DFT results

* Ge1 Mn1 Mo1 V1 [F-43m]: MACE-MPA-0 (machine-learned potential) (remark: not the ground state) polycrystalline shear modulus in the Voigt-Reuss-Hill approximation 44.23 GPa, polycrystalline Young's modulus (Hill) 121.2 GPa, elastic stiffness constant C11 199.5 GPa, elastic stiffness constant C12 132.5 GPa, elastic stiffness constant C44 53.27 GPa, VRH Poisson's ratio 0.369
* Al1 O2 S1 Y1 [P4mm]: PBE0 strong-absorption edge at α = 10 × 10⁴ cm⁻¹ 6.321 eV, 589 nm reflectivity 11.46 %, optical constant n at 589 nm 2.024, optical constant k at λ = 589 nm 0.000, optical constant n at 193 nm 2.846, optical constant k at λ = 193 nm 0.238
* TiFeAs [P-62m]: PBEsol atomic volume 13.1 Å³/atom
* carbon dioxide (CO2) [Pa-3], at 1.5 GPa: rVV10 orientationally averaged effective hole mass (harmonic average) 3.649 m0
* Fe3 Pd4 Ru1 Sc8 [I4/mmm], +0.5% uniaxial strain along [001]: PBEsol atomic volume 16.1 Å³/atom
* Lu1 O4 Sb1 [P21/c], on the lattice of LuBiO4: PBEsol bulk modulus 100 GPa
* Cd1 Cu2 Se4 [I41/a]: SevenNet-l3i5 (machine-learned potential) (remark: doubtful: it relaxed to a cell whose proportions differ from the given one's by over 8%) lowest zone-center optical phonon frequency (negative if imaginary) -42.09 1/cm
* chromium titanium aluminum carbide (TiCr2AlC2) [P63/mmc], +1% uniaxial strain along [0001]: HSE06 magnetic moment per atom 0.74 Bohr magnetons per atom
* Co1 Li1 N1 [Pmn21]: r²SCAN maximum distance from Li to its first-shell neighbors 1.999 angstrom
* Co1 Nb1 Pt2 [P4/mmm]: SCAN+rVV10 atomic volume 14.0 Å³/atom
* zinc-blende aluminum nitride: DD-PBE0 calculated band gap 5.02 eV [lab value: band gap = 5.34 eV (zincblende)]
* Au4 Bi1 Sb1 Sn2 [I-4m2]: HSE12s N(E) within ~0.2 eV of EF 0.353 states/eV per atom
* Li1 O4 Rb1 W1 [P63], on the lattice of RbLiCrO4: evGW@r²SCAN calculated minimum vertical band gap 7.748 eV
* Al1 As1 Ga5 N5 [P3m1], at 3 GPa: HSE06 calculated band gap 0.00 eV
* fcc gold, -2.4% uniaxial strain along [110]: r²SCAN density 18.65 g/cm^3, mean distance to the closest neighbouring atom 2.848 angstrom, d_min(Au–first shell) 2.848 angstrom [lab value: unstrained Au (fc cubic, Fm-3m): density = 19.3 g/cm³ (293 K)]
* Ag2 Ge1 Mg1 Se4 [Ama2]: revTPSS N(E) within ~0.4 eV of EF 0.393 states/eV per atom
* Ir1 K4 S4 [C2/m]: r²SCAN (remark: not the ground state) atomic volume 28.8 Å³/atom
* C3 P2 Ta5 [R-3m], +1.5% uniaxial strain along [0001]: HSE06 N(E) within ~0.2 eV of EF 0.215 states/eV per atom
* alpha-quartz germanium dioxide: r²SCAN atomic volume 13.6 Å³/atom [lab value: volume = 13.53 Å³/atom (diffraction)]
* Mn1 Sn1 Sr1 [P4/nmm]: r²SCAN magnetic moment per atom 0.00 Bohr magnetons per atom
* scheelite-type scandium vanadate, -1.6% uniaxial strain along [110]: r²SCAN energy relative to the unstrained structure 0.797 meV per atom, stress along the uniaxial loading direction (positive for tension) -1.325 GPa
* CaHgGe [P63/mmc]: r²SCAN atomic volume 24.4 Å³/atom
* Cr1 P1 Ru1 [Pnma], +0.8% biaxial strain in the (001) plane: HSE06 calculated minimum vertical band gap 0.482 eV, maximum atom-resolved spin moment 3.344 μB
* Se4 Si1 Zn2 [Fd-3m], on the lattice of Ni2SiSe4: optPBE-vdW polycrystalline shear modulus in the Voigt-Reuss-Hill approximation 24.53 GPa, polycrystalline Young's modulus (Hill) 68.21 GPa, elastic stiffness constant C11 118.8 GPa, elastic stiffness constant C12 96.49 GPa, elastic stiffness constant C44 41.26 GPa, VRH Poisson's ratio 0.391